Calculated properties

Calculations on Cu₂AgBa₃S₃F₃(0 1 2) [Pmmn, #59] with r2SCAN yield a VBM depth below vacuum of 3.4 eV.
Calculations on WTiC [P4/nmm, #129] with r2SCAN yield a magnetization M of 0.0 Bohr magnetons per atom.
Calculations on TaBaF₇ [Pa-3, #205] with r2SCAN+rVV10 yield a density of 6.31 g/cm3, a ΔE vs. competing phases of -165 meV per atom and an E_coh per atom of 5.73 eV per atom.
With HSE06, we obtain for ordered Rb₀.₅Li₀.₅InF₃ [R3m, #160] a calculated Eg^dir of 4.70 eV and a calculated Eg (with SOC) of 4.41 eV.
Calculations on NaNbO2 [P63/mmc] with DD-RSH-CAM with spin-orbit coupling yield a calculated Eg^dir − Eg (DD-RSH-CAM) of 0.12 eV.
Calculations on Nb7C6Sb2 [P-3m1] with r2SCAN yield a calculated Eg of 0.0 eV.
Calculations on TaAlO₄ [I4₁md, #109] with HSE06 yield a calculated Eg of 4.3 eV.
With r2SCAN, we obtain for GaMo₅(10-12) [P-3m1, #164] a work function of 4.0 eV.
Calculations on In3Mo2S7 [P-6] with optB86b-vdW yield a magnetization M of 0.0 Bohr magnetons per atom.
Calculations on Ni₃Ce(0001) [P6₃/mmc, #194] (spin-unpolarized) with r2SCAN+rVV10 yield a surface formation energy of 1.6 J/m^2.
With r2SCAN+U, we obtain for W₂SiO₆ [Pnma, #62] a calculated Eg of 1.3 eV.
With r2SCAN+rVV10, we obtain for ordered Li₂Hg₀.₅Cd₀.₅SnS₄ [P-4, #81] a mean atomic volume of 23 A^3/atom.
With r2SCAN+U+rVV10, we obtain for the (001) surface of Cu2In2O5 [Pna21] a surface formation energy of 1.5 J/m^2.
With r2SCAN+rVV10, we obtain for interstitial H in AuAlTe2 [Ibam] a H-induced change in net cell magnetic moment (one atom added) of 0.00 μB.
With a learned potential (on structures that it relaxed and DFT didn't), we obtain for ScBiCa₂O₆ [P2₁/c, #14] (ion: Cu, by: interstitial, directions: 1) an Em (Cu_i, lowest-barrier path, MLIP) of 0.56 eV.
Calculations on ordered In₀.₁₂₅Ga₀.₈₇₅Sb [F-43m, #216] with r2SCAN+rVV10 yield a bulk elastic modulus of 54 GPa.
Calculations on Os₃FeMn [Cmcm, #63] with r2SCAN yield a bulk elastic modulus of 277 GPa.
Calculations on PdGe₇V₈O₃₂ [Fmm2, #42] with r2SCAN+U yield a density of 5.50 g/cm3 and a ΔE vs. competing phases of 19 meV per atom.
With r2SCAN+rVV10, we obtain for Nb₂Sn₂O₇ [C2/c, #15] a surface energy of the most stable facet and termination of 0.76 J/m^2.
Calculations on SnBaS₂ [P2₁/c, #14] with HSE06 yield a calculated Eg^dir of 2.44 eV. In the lab, it shows a band gap of 2.4 eV (monoclinic).
Calculations on pyrite-type MgTe₂ with r2SCAN+rVV10 yield a mean atomic volume of 29 A^3/atom. In experiments on it, the volume is 28.89 Å³/atom (diffraction).
With r2SCAN, we obtain for CdSi₁₂O₂₄ [Cm, #8] a density of 2.25 g/cm3, a ΔE vs. competing phases of 37 meV per atom and an E_coh per atom of 6.29 eV per atom.
With r2SCAN, we obtain for Ti₄Cd₂N₃ [P-6m2, #187] (face: (1 0 6)) a Wulff-averaged surface energy of 1.11 J/m^2, a fraction of the Wulff shape covered by the predominant {hkl} family of 54 %, a particle flatness (Wulff model) of 2.25, an elongation of the Wulff shape of 1, a sphericity (Wulff construction) of 0.78 and a formation energy of a 5-nanometer particle of -1.230 eV per atom.
Calculations on ZnCuLiTe₂ [R3m, #160] with r2SCAN yield an E_f of -0.5 eV per atom.